{"formula": "orthorhombic GeSc2Se2Te2", "sg": "#44", "xc": "PBE0", "calculated VBM–CBM gap [eV]": 1.61}
{"formula": "monoclinic Na2In2GeS6", "sg": "#9", "case": "+2.25% [100] uniaxial strain, lateral dimensions fixed", "xc": "DFT-PBE", "remark": "doubtful", "hole effective mass (harmonic mean over directions) [m_e]": 1.326}
{"formula": "rhombohedral SnZnSSe", "sg": "#160", "xc": "DFT-PBEsol", "cell volume per atom [Å³/atom]": 27.0}
{"formula": "KRbAl2Ge2O8", "sg": "P3", "case": "+2% biaxial strain in the (0001) plane", "xc": "DFT-PBE", "cell volume per atom [Å³/atom]": 17.0}
{"formula": "rhombohedral Ni3TeO6", "sg": "#146", "case": "under biaxial strain of +1% in the (0001) plane", "xc": "DFT-PBEsol", "remark": "doubtful: the gap is so narrow that the bands may be inverted", "hole effective mass (harmonic mean over directions) [m_e]": 2.501}
{"formula": "Nb3CN2", "sg": "R32", "xc": "MACE-MPA-0 (machine-learned potential)", "remark": "without LO-TO splitting", "maximum zone-center phonon frequency (no LO-TO splitting) [cm⁻¹]": 506}
{"formula": "orthorhombic Fe14CoNi", "sg": "#65", "case": "under biaxial strain of -0.5% in the (001) plane", "xc": "DFT-PBE", "N(E) within ~0.4 eV of E_F [states/eV per atom]": 0.859, "spin polarization near E_F [%]": -6.02, "largest local spin magnetic moment μ_spin [Bohr magnetons]": 2.531, "E_strained − E_unstrained [meV atom⁻¹]": 0.771, "average of the two in-plane principal stresses (tension taken as positive) [GPa]": -1.686}
{"formula": "cubic WO2", "sg": "#225", "case": "at 6 GPa", "xc": "optB88-vdW", "N(E) within ~0.2 eV of E_F [states/eV per atom]": 1.507, "average Fermi velocity [10⁵ m/s]": 1.998}
{"formula": "Al4TeSeS2", "sg": "P3m1", "case": "at 1.5 GPa", "xc": "r²SCAN+D3(BJ)", "lowest Γ-point phonon frequency excluding acoustic modes (imaginary reported as negative) [cm⁻¹]": 29.57}
{"formula": "orthorhombic FeCoP", "sg": "#38", "xc": "TPSS", "magnetic moment [μ_B/atom]": 0.71}
{"formula": "monoclinic In3AlGaAs5", "sg": "#8", "case": "+1% uniaxial strain parallel to [010]", "xc": "DFT-PBEsol", "E_strained − E_unstrained [meV atom⁻¹]": 0.664, "uniaxial tensile stress (negative in compression) [GPa]": 0.819}
{"formula": "tetragonal SmZnSi", "sg": "#129", "case": "-1.5% uniaxial strain parallel to [100]", "xc": "DFT-PBE", "calculated VBM–CBM gap [eV]": 0.00}
{"formula": "In5N2Sb3", "sg": "I-4m2", "case": "+1.6% biaxial strain in the (001) plane", "xc": "DFT-PBE", "cell length a [Å]": 4.206, "lattice constant c [Å]": 30.62, "ρ_calc [g/cm³]": 5.931, "mean nearest-neighbour distance [Å]": 2.517, "shortest N nearest-neighbour distance [Å]": 2.323, "first-shell N bond distance (max.) [Å]": 2.341}
{"formula": "orthorhombic SiO2", "sg": "#33", "case": "under biaxial strain of +3% in the (001) plane", "expt.": "unstrained SiO2 (P3121): volume 12.58 Å³/atom (diffraction)", "xc": "non-SCC DFTB (tight binding)", "cell volume per atom [Å³/atom]": 14.7}
{"formula": "In2TeO", "sg": "Ima2", "xc": "DFT-PBE", "hole effective mass (harmonic mean over directions) [m_e]": 0.615}
{"formula": "trigonal In3Ga2AlAs6", "sg": "#156", "xc": "PET-MAD-S 1.6 (machine-learned potential)", "bulk elastic modulus [GPa]": 60}